{"formula": "BaV2O6·H2O", "sg": "P212121", "xc": "r2SCAN+rVV10", "calculated energy band gap [eV]": 3.5}
{"formula": "double perovskite Ba2MgWO6", "sg": "Fm-3m", "xc": "HSE06+D3", "ΔHf [eV per atom]": -2.9}
{"formula": "A15 SnNb3", "sg": "Pm-3n", "xc": "AM05", "isotropic shear modulus [GPa]": 38.7, "polycrystalline elastic modulus E [GPa]": 108, "isotropic Poisson's ratio": 0.399, "second-order elastic constant C11 [GPa]": 235, "second-order elastic constant C12 [GPa]": 151, "second-order elastic constant C13 [GPa]": 151, "experiment": "Young's modulus 130 GPa (A15, polycrystal, 300 K, reacted layer, about 1-2 at.% Cu, slightly Sn-poor, vibrating reed), C11 253.8 GPa (single crystal, 300 K, 24.5 at.% Sn, ultrasonic), C12 112.4 GPa (single crystal, 300 K, 24.5 at.% Sn, ultrasonic)"}
{"formula": "cubic BAs", "sg": "F-43m", "xc": "r2SCANh", "calculated minimum direct band gap [eV]": 3.99, "experiment": "smallest direct gap 4.12 eV (zinc blende, 300 K, spectroscopic ellipsometry)"}
{"formula": "ferruccite (NaBF4)", "sg": "Cmcm", "xc": "revPBE+D3", "ΔHf [eV per atom]": -2.9, "experiment": "formation enthalpy -1844 kJ/mol (298.15 K, National Bureau of Standards critical evaluation of thermochemical measurements)"}
{"formula": "orthorhombic LuSi", "sg": "Cmcm", "xc": "r²SCAN", "ΔHf [eV per atom]": -0.8}
{"formula": "Al2Co3Si3O12 garnet", "xc": "rev-vdW-DF2", "remark": "in its own antiferromagnetic order", "net magnetic moment μ [μB per atom]": 0.0}
{"formula": "antiperovskite Ni3MgC", "xc": "revTPSS", "site-resolved spin magnetic moment of Ni [Bohr magnetons]": 0.00}